MACE-MPA-0 (machine-learned potential) gives orthorhombic Ta2Nb3Ag [No. 65] a G_VRH of 32.98 GPa, a Hill Young's modulus EH of 92.28 GPa, a Poisson's ratio (Hill) of 0.399, a longitudinal acoustic velocity (polycrystalline average) of 4.137 km s⁻¹, an aggregate shear-wave velocity VS of 1.696 km s⁻¹ and a Debye temperature (elastic) of 217.8 K. PET-OMat-S+D3(BJ) (machine-learned potential) predicts that tetragonal Hf2Ni2GaBi [No. 115] has a K0 of 125 GPa. PET-OMat-S (machine-learned potential) predicts that orthorhombic AgFe2GaTe4 [No. 39] (remark: not the ground state) has a K0 of 38 GPa. PET-OMat-S (machine-learned potential) predicts that tetragonal Re3Pt12Cu [No. 123] (+4.5% shear, axes [001] and [100]) has a strain-induced change in total energy of 10.32 meV per atom and a shear stress τ of 4.816 GPa. DFT-HSE06 predicts that Mn2MoN [R3m] (+2% biaxial strain in the (11-20) plane, other dimensions held) has a net magnetic moment μ of 1.32 μB/atom. When C14H10N4O4 (P-1) is measured, the volume is 10.53 Å³/atom (298 K, diffraction). r2SCAN+D3(BJ) gives triclinic C14H10N4O4 [No. 2] a cell volume per atom of 10.1 Å3/atom. DFT-HSE06 gives IrHgSe4 [P2/m] (on the lattice of IrHgS4) a computed energy band gap of 0.00 eV. DFT-r2SCAN predicts that hexagonal Mn3GeSn2 [No. 191] (FM state) has a computed energy band gap of 0.00 eV.